Calculated properties

SnGa$_{2}$SiS$_{6}$ (P1, triclinic) | r2SCAN+rVV10 | density ρ 3.45 g/cc | decomposition energy ΔE$_{d}$ (compound minus competing phases) 17 meV atom⁻¹ | cohesive energy of the solid 4.01 eV/atom
CaK$_{2}$SiTe$_{4}$ (I$\bar{4}$2m, tetragonal) | r2SCAN+rVV10 | density ρ 4.03 g/cc | decomposition energy ΔE$_{d}$ (compound minus competing phases) 33 meV atom⁻¹ | cohesive energy of the solid 3.40 eV/atom
ZnPtGe (F$\bar{4}$3m, cubic) | r2SCAN | density ρ 10.67 g/cc | decomposition energy ΔE$_{d}$ (compound minus competing phases) 29 meV atom⁻¹ | cohesive energy of the solid 4.06 eV/atom | electronic DOS g(E$_{F}$) 0.40 per eV per atom
Hf2IrSi2 (P4/mbm) | PBEsol | average volume per atom 16 A^3/atom
M'-type yttrium tantalate | r2SCAN | calculated E$_{g}$ 4.6 eV; vs observed: band gap 5.1 eV (powder, absorption edge and luminescence excitation)
CdCN2 (P63/mmc), temperature: 300 | Boltzmann equation in PET-MAD (on a structure that the potential relaxed and DFT didn't) | phonon mean free path at which the normalized cumulative κ$_{L}$ reaches 0.5 (BTE with an MLFF, T = 300 K) 20.8 nm
LiPdH (P4/mmm) | phonons alone in r2SCAN, at 300 K | electron mean free path λ at room temperature (r2SCAN) 16.4 nm
Li3AuN4 (P-3m1) | PBE | average volume per atom 11 A^3/atom